First-principles data

When unstrained MgGeO3 (Pbca) is measured, the optical gap is 5.68 eV (polycrystal, 295 K, diffuse reflectance). MgGeO3 (magnesium metagermanate) [P2_1/m] (uniaxial strain ∥ [010]: +3%, transverse dimensions constant) was studied in HSE06+D3, where its theoretical smallest direct gap equals 5.066 eV, its energy relative to the unstrained cell equals 9.597 meV/atom and its uniaxial stress, positive in tension equals 8.588 GPa.
Experiment gives PbO (P4/nmm) a smallest direct gap of 2.84 eV (300 K, optical absorption). Within WC, PbO [Amm2] is found to have a theoretical smallest direct gap of 1.670 eV.
Cd2SeTe [P-4m2] (uniaxial strain ∥ [100]: +3%, transverse dimensions constant) was studied in HSE06, where its theoretical smallest direct gap equals 0.910 eV.
beta-acetonitrile (C2H3N) [Cmc21] (at 3 GPa) was studied in evGW0@r2SCAN, where its theoretical smallest direct gap equals 10.61 eV.
Mg2Ta2O7 [Fd-3m] was studied in DD-RSH-CAM, where its theoretical smallest direct gap equals 5.173 eV.
Within DSH, Pb2MgZnSe4 [Pm] is found to have a theoretical smallest direct gap of 2.991 eV.
Within mTASK, Pb3Cl4Br2 [P-3m1] is found to have a theoretical smallest direct gap of 4.958 eV.
Within PBEsol, Ba2Ge2AsP3 [C2] (uniaxial [001] strain of -1.6%) is found to have a theoretical smallest direct gap of 0.562 eV.
ZrGeSiN4 [Imma] was studied in HSE06, where its theoretical smallest direct gap equals 1.646 eV.
Within HSE06, Pb3O4 (lead tetroxide) [Pbam] is found to have a theoretical smallest direct gap of 2.596 eV and a median energy of the optical transitions of 6.639 eV.
Within CAM-B3LYP, Al5BNP3As2 [Pm] (+2% biaxial strain in the (100) plane) is found to have a theoretical smallest direct gap of 3.649 eV.
Within HSEsol, Ac2O3 (actinium sesquioxide) [P-3m1] (under biaxial strain of -3% in the (0001) plane) is found to have a theoretical smallest direct gap of 5.176 eV.
Within LDA+SOC, LuF3 (lutetium(III) fluoride) [Pm-3m] is found to have a theoretical smallest direct gap of 5.392 eV.
Zn3S2Se [P63mc] (at 8 GPa) was studied in GW (G0W0@r2SCAN), where its theoretical smallest direct gap equals 3.421 eV.
Na2O (sodium monoxide) [P4_2/mnm] was studied in GW (G0W0@r2SCAN), where its theoretical smallest direct gap equals 2.568 eV.
Within r2SCAN+rVV10, PdPtSn2S6 [Cm] is found to have a theoretical smallest direct gap of 1.590 eV.